DFT results

r2SCAN gives TaRu$_{2}$RhAl$_{2}$ (P4mm) a calculated band gap of 0.00 eV. r2SCAN predicts that Ni$_{2}$W$_{2}$Si$_{3}$Ge (P4mm) has a volume of 13.0 Å³ per atom. MACE-MPA-0+D3(BJ) (machine-learned potential) gives Ga$_{2}$Al$_{2}$BAs$_{5}$ (P1) (ordered P1 structure with 53% unlike-atom pairs) a volume of 20.9 Å³ per atom. PBEsol predicts that chalcopyrite MgSiN$_{2}$ (I-42d) ((001) biaxial strain, ε = +1.2%) has a volume of 10.7 Å³ per atom. Measurements on unstrained Si (Ia-3) find a volume of 18.26 Å³/atom (diffraction). spline MEAM (force field) predicts that Si (Ia-3) (+1.5% uniaxial strain along [110]) has a volume of 17.2 Å³ per atom. When unstrained Ti2N (P42/mnm) is measured, the volume is 12.37 Å³/atom (diffraction). SG4 predicts that ε-Ti2N (P42/mnm) (+1.2% biaxial strain in the (100) plane) has a volume of 12.2 Å³ per atom. GW (G0W0@PBEsol) gives Ga$_{5}$H$_{9}$ (I4mm) (at a pressure of 0.5 GPa) an onset of strong absorption (10 per μm) of 4.471 eV, a reflectance at 589 nm of 12.16 %, a refractive index at 589 nm of 2.071, an extinction coefficient at 589 nm of 0.000, a refractive index at 193 nm of 2.175 and an extinction coefficient at 193 nm of 1.369. evGW@r2SCAN gives pyrite-type GeN2 (Pa-3) a calculated smallest direct gap of 4.955 eV and a median energy of the optical transitions of 10.52 eV. In the lab, WO3 (P21/c) shows a band gap of 2.8 eV (n-type). TPSSh gives tetragonal WO3 (P4/ncc) (+0.75% uniaxial strain along [001]) a calculated band gap of 1.80 eV. r2SCAN gives K$_{2}$SrPbSi$_{2}$O$_{7}$ (P3) a median energy of the optical transitions of 9.655 eV. PBEsol predicts that Ca$_{8}$Pt (Fm-3m) has a shear modulus (Hill average) of 10.66 GPa, a Young's modulus (Hill average) of 27.29 GPa, an elastic constant C11 of 30.27 GPa, an elastic constant C12 of 15.91 GPa, an elastic constant C44 of 13.89 GPa and a Poisson's ratio (Hill average) of 0.280. MACE-MPA-0 (machine-learned potential) gives LiAgSi2 (P-6m2) a lowest optical phonon at the zone centre (negative if imaginary) of -37.75 cm⁻¹. r2SCAN gives Nb15Co (Cmmm) (-0.8% uniaxial strain along [010]) a longest distance from Nb to its first shell of neighbours of 3.333 Å and a mean transverse strain of 0.353 %. PBEsol gives Mg14Si5O24 (Pbam) (+2% biaxial strain in the (001) plane, other dimensions held) (remark: without LO-TO splitting) a top optical phonon of 982 cm⁻¹. PBE0@PBE predicts that HfSi$_{2}$O$_{6}$ (C222) has a calculated smallest direct gap of 7.745 eV. rev-vdW-DF2 gives Cd$_{4}$GeSiO$_{8}$ (P2/m) ((010) biaxial strain, ε = +2.4%) a hole mass (harmonic mean over directions) of 1.786 m_e, an energy relative to the unstrained cell of 13.10 meV/atom and a mean in-plane stress, positive in tension of 7.240 GPa. PBEsol predicts that Mn$_{2}$RuGaN (P4/mmm) has a net moment of 0.50 μB per atom. HSE06@PBE gives TeBr (P-1) a calculated band gap of 1.40 eV. PBEsol+DMFT gives FeRhPd$_{2}$ (P4/mmm) a largest lasting moment of a d shell in the paramagnet of 2.912 μB and a largest instantaneous moment of a d shell of 3.051 μB. evGW0@r2SCAN gives Sr2OTe (P4/nmm) an onset of strong absorption (10 per μm) of 4.516 eV, a reflectance at 589 nm of 13.51 %, a refractive index at 589 nm of 2.163, an extinction coefficient at 589 nm of 0.000, a refractive index at 193 nm of 2.310 and an extinction coefficient at 193 nm of 1.405. LDA predicts that Al$_{5}$PSb$_{4}$ (R3m) ((0001) biaxial strain, ε = +1%) (remark: doubtful: the gap is so narrow that the bands may be inverted) has a hole mass (harmonic mean over directions) of 0.187 m_e. SCAN0 gives InAl7P2As6 (Pm) a calculated band gap of 2.97 eV. TPSS gives SrTaNO$_{2}$ (Pmc2$_{1}$) a volume of 13.4 Å³ per atom. HSE06 predicts that ZrAuSn (P63/mmc) has a calculated band gap of 0.00 eV. PET-OMat-S (machine-learned potential) gives BAl3N2As2 (Cmm2) a volume of 14.1 Å³ per atom. HSE06 gives K2LaNb5O15 (P4/mbm) (-1.2% biaxial strain in the (001) plane) a calculated smallest direct gap of 3.694 eV and a hole mass (harmonic mean over directions) of 2.075 m_e. r2SCAN gives CuZnS$_{2}$O$_{8}$ (C2/m) ((001) biaxial strain, ε = +2.25%) a volume of 11.4 Å³ per atom. PET-OMat-S (machine-learned potential) gives Ba2CdGa7 (P-4m2) a bulk modulus of 43 GPa. r2SCAN gives BaAg$_{2}$GeS$_{3}$Se (P2$_{1}$) ((100) biaxial strain, ε = -2%) an energy relative to the unstrained cell of 4.128 meV/atom and a mean in-plane stress, positive in tension of -1.292 GPa. r2SCAN gives Fe$_{4}$Co$_{6}$NiPd$_{5}$ (P-1) a density of states within about 0.4 eV of the Fermi level of 0.867 states/eV per atom, a spin polarisation near the Fermi level of -71.26 % and a largest spin moment on one atom of 2.960 μB. HSE06 gives BaPbHgO$_{2}$Br$_{2}$ (Cm) an energy of formation of -1.53 eV per atom. EAM (force field) gives Mo3Co4Ni5 (P4/mmm) (-1.5% uniaxial strain along [110]) (remark: doubtful) a volume of 12.0 Å³ per atom.